First-principles data

| compound | space group | system | experiment | theory | net magnetization [μB per atom] |
|---|---|---|---|---|---|
| V$_{2}$Ti$_{2}$O$_{7}$ | C2/m, monoclinic | - | - | DFT (r2SCAN) | 0.36 |
| Cs4CrSe4 | I-42m | on the lattice of Cs4CrTe4 | - | MGGAC | 0.22 |
| C$_{20}$H$_{16}$Br$_{4}$FeS$_{8}$Se$_{8}$ | P$\bar{1}$, triclinic | uniaxial strain ε = +0.5% along [010] | - | rVV10 | 0.08 |
| Heusler MnCo$_{2}$Sn | - | ε$_{biax}$ = +1% in the (111) plane | unstrained MnCo2Sn (Fm-3m): saturation moment per atom = 1.27 μB (saturation magnetisation) | DFT-PBEsol | 1.26 |
| MnPd$_{2}$Li | Fm$\bar{3}$m, cubic | - | - | PBEsol+SOC | 1.11 |
| VReSe$_{2}$Te$_{2}$ | P$\bar{6}$m2, hexagonal | - | - | DFT-PBEsol | 0.14 |
| HfTa$_{2}$TiO$_{8}$ | P2/m, monoclinic | under 7.5 GPa pressure | - | DFT (r2SCAN) | 0.16 |
| Rb$_{2}$AgHoF$_{6}$ | P4/mmm, tetragonal | - | - | DFT (r2SCAN) | 0.39 |